Computed values

Crystal & Symmetry & System & measured & Method & Remark & Volume [Å³/atom] \\
\hline
Cu$_4$Ni$_4$Nb$_5$ & I4/m, tetragonal & - & - & DFT-PBE & - & 14.2 \\
FePS3 & C2/m & - & volume 19.57 Å³/atom (diffraction) & rev-vdW-DF2 & not the ground state & 18.8 \\
iron monosilicide (FeSi) & Fm$\bar{3}$m, cubic & - & - & PET-OMat-S (machine-learned potential) & not the ground state & 12.8 \\
Ni$_3$PdSi$_4$ & Pm, monoclinic & +1% [001] uniaxial strain & - & PET-OMat-S (machine-learned potential) & - & 12.9 \\